Volume: theory against experiment

grumiplucite (Bi2HgS4). Calculations give 24.91 Å³/atom with PET-OMat-S+D3(BJ) (machine-learned potential), 25.34 Å³/atom with r2SCAN+rVV10, 25.57 Å³/atom with r2SCAN+D4, 24.8 Å³/atom with GGA-PBEsol, 27.1 Å³/atom with MACE-MPA-0 (machine-learned potential), 26.24 Å³/atom with r²SCAN, 25.29 Å³/atom with the RPA on the volume (on PBEsol's orbitals) and 26.55 Å³/atom with HSE06. Experiment gives 25.32 Å³/atom (diffraction).

BaSm2ZnO5 (Pnma). Calculations give 14.58 Å³/atom with PBE0, 14.58 Å³/atom with HSE06, 14.44 Å³/atom with r2SCAN+D3, 14.65 Å³/atom with revPBE+D3, 13.88 Å³/atom with LDA, 14.95 Å³/atom with GGA-PBE, 14.43 Å³/atom with r2SCAN+rVV10 and 14.59 Å³/atom with r²SCAN. In the lab it is 14.59 Å³/atom (diffraction), 14.66 Å³/atom (diffraction) and 14.64 Å³/atom (diffraction).

BaIn2O4 (P21/c). Calculations give 14.75 Å³/atom with HSE06, 14.74 Å³/atom with PBE0, 14.8 Å³/atom with r²SCAN, 15.29 Å³/atom with B3LYP, 14.88 Å³/atom with revTPSS, 14.68 Å³/atom with GGA-PBEsol, 16.2 Å³/atom with vdW-DF2 and 15.33 Å³/atom with GGA-PBE. Experiment gives 14.68 Å³/atom (diffraction).

Zr6BI12 (R-3). Calculations give 32.59 Å³/atom with r2SCAN+rVV10. Experiment gives 32.05 Å³/atom (diffraction).

K5SnAs3 (P21/c). Calculations give 32.02 Å³/atom with GGA-PBEsol, 33.81 Å³/atom with PET-OMat-S (machine-learned potential) and 31.71 Å³/atom with r2SCAN+rVV10. Experiment gives 32.29 Å³/atom (293 K, diffraction).

perovskite-type NdRh3B. Calculations give 15.51 Å³/atom with CHGNet 0.3.0 (machine-learned potential), 14.63 Å³/atom with GGA-PBEsol and 15.13 Å³/atom with r²SCAN. Experiment gives 14.92 Å³/atom (diffraction).

C18H15NO2 (P21). Calculations give 9.74 Å³/atom with MACE-MPA-0+D3(BJ) (machine-learned potential) and 9.335 Å³/atom with HSE06+D3. Experiment gives 9.53 Å³/atom (193 K, diffraction).

Ag(NH3)Br (P21/m). Calculations give 13.13 Å³/atom with TM, 13.78 Å³/atom with GGA-PBEsol, 13.59 Å³/atom with r2SCAN+D4, 15.74 Å³/atom with HSE06, 13.35 Å³/atom with r2SCAN+rVV10, 14.1 Å³/atom with r²SCAN, 14.43 Å³/atom with PET-MAD-S 1.6 (machine-learned potential) and 15.81 Å³/atom with PET-OMat-S (machine-learned potential). Experiment gives 13.75 Å³/atom (100 K, diffraction).